Compound  Space group  Case  Functional  Remark  Result  lab value
Mn$_{3}$Co$_{2}$Si$_{3}$  P6$_{3}$/mcm, no. 193  -  DFT-r2SCAN  -  largest atomic moment 3.18 μB; magnetisation 1.27 T; size of the spin polarisation at Fermi level 14 %; lead of parallel spins over the best other order 25.3 meV per magnetic atom  -
Ca$_{3}$Y$_{2}$Ge$_{5}$  Cmcm, no. 63  -  DFT-r2SCAN  -  density 4.63 g/cm³; energy above competing phases 9 meV/atom; cohesive energy 4.22 eV/atom; states at Fermi level 0.35 per eV per atom  -
Cr$_{2}$NbO$_{3}$  P4/mmm, no. 123  -  DFT-r2SCAN  -  density 6.19 g/cm³; energy above competing phases 209 meV/atom; cohesive energy 5.54 eV/atom; states at Fermi level 0.31 per eV per atom  -
Ba2RhHO2  Immm  -  DFT-r2SCAN  -  net magnetic moment 0.0 μB/atom  -
ErScNi  Pm  (100) surface, no spin  DFT-r2SCAN  -  surface energy 1.3 J/m2  -
IrIn$_{31}$Sb$_{32}$  Cm, no. 8  -  DFT-r2SCAN  -  net magnetic moment 0.0 μB/atom  -
ordered BeTe$_{0.5}$Se$_{0.5}$  Pca2$_{1}$, no. 29  -  r2SCAN+rVV10  -  bulk modulus 70 GPa  -
inverse spinel Mg$_{2}$TiO$_{4}$  Imma, no. 74  -  DFT-PBEsol  -  calculated band gap 2.7 eV  -
MnSn$_{3}$O$_{8}$  P2$_{1}$/c, no. 14  (011) face  r2SCAN+rVV10  may be polar  surface energy 1.8 J/m2  -
niningerite (MgS)  -  -  r2SCAN+rVV10  -  density 2.68 g/cm³; energy above competing phases -846 meV/atom; cohesive energy 4.15 eV/atom  density = 2.68 g/cm³ (cubic, 298 K), cohesive energy = 4.04 eV per atom (with the zero-point energy taken out)
AgScTe$_{2}$  P$\bar{3}$m1, no. 164  -  r2SCAN+rVV10  -  net magnetic moment 0.0 μB/atom  -
ordered Na$_{1.5}$Li$_{1.5}$Sb  P3m1, no. 156  -  r2SCAN+rVV10  -  volume 24 Å³/atom  -
TlGa$_{3}$(BO$_{3}$)$_{4}$  P2$_{1}$/c, no. 14  -  r2SCAN+rVV10  -  electrons' distance to the next band at their edge 0.99 eV; holes' least distance to the next band, among the states near their edge 0.00 eV; hole mass in the lightest direction 2.27 mₑ; hole mass in the heaviest direction 7.56 mₑ; distance from the holes' edge to the other spin's 0.00 eV; holes' distance to the next band at their edge 0.04 eV  -
NaCu2Ta4O12  Immm  neutral O vacancy  DFT-r2SCAN  -  change of the net moment by a vacancy -2 μB  -
Nb$_{9}$Ga$_{4}$C$_{8}$  R$\bar{3}$m, no. 166  -  DFT-r2SCAN  -  volume 13 Å³/atom  -
Hf$_{4}$Ta$_{2}$Mo$_{4}$Pb$_{3}$  P4/mmm, no. 123  -  DFT-r2SCAN  -  density 12.90 g/cm³; energy above competing phases 91 meV/atom; cohesive energy 5.63 eV/atom; states at Fermi level 0.72 per eV per atom  -
Cs$_{3}$TaO$_{4}$  Pmmn, no. 59  -  DFT-HSE06  -  calculated band gap 5.2 eV  -
CuTiVO5  P-1  no spin  DFT-r2SCAN  -  formation energy -2.4 eV/atom  -
LaSiO3  P21/c  (101) surface  DFT-r2SCAN  -  surface energy 0.8 J/m2  -
Al$_{3}$SiTe$_{2}$  R3m, no. 160  -  r2SCAN+rVV10  -  net magnetic moment 0.0 μB/atom  -
CaMgMo$_{6}$S$_{8}$  P1, no. 1  neutral missing S atom  DFT-r2SCAN  -  change of the net moment by a vacancy 0.00 μB  -
ZnBeTe$_{2}$  Pmc2$_{1}$, no. 26  -  DFT-r2SCAN  -  volume 26 Å³/atom  -
La2SiO  R-3m  (10-11) surface  DFT-r2SCAN  -  surface energy 0.3 J/m2  -
LiTi3O2  P63/mmc  -  DFT-r2SCAN  -  density 4.26 g/cm³; energy above competing phases 85 meV/atom; cohesive energy 5.45 eV/atom; states at Fermi level 0.68 per eV per atom  -